First-principles data

Calculations on orthorhombic-I hafnium dioxide (Pbca) (ε$_{biax}$ = -0.8% in the (001) plane) with DFT (LDA) yield a calculated minimum direct band gap of 3.809 eV. Measurements on unstrained HfO2 (monoclinic, P21/c) find a smallest direct gap of 5.61 eV (powder, 300 K, diffuse reflectance).
With PBE0+D3(BJ)-ATM, we obtain for LuNaSSe (I4$_1$md) a calculated minimum direct band gap of 3.579 eV.
Calculations on zinc-blende CdS (F-43m) (+1.5% biaxial strain in the (111) plane, other dimensions held) with r2SCAN+D3(BJ)-ATM yield a calculated minimum direct band gap of 1.489 eV. Experimentally, unstrained CdS (sphalerite, F-43m) has a band gap of 2.4 eV.
Calculations on aluminum orthotantalate (I$\bar{4}$m2) (-3% (001) biaxial strain, out-of-plane dimension fixed) with GW (G0W0@PBE) yield a calculated minimum direct band gap of 4.121 eV.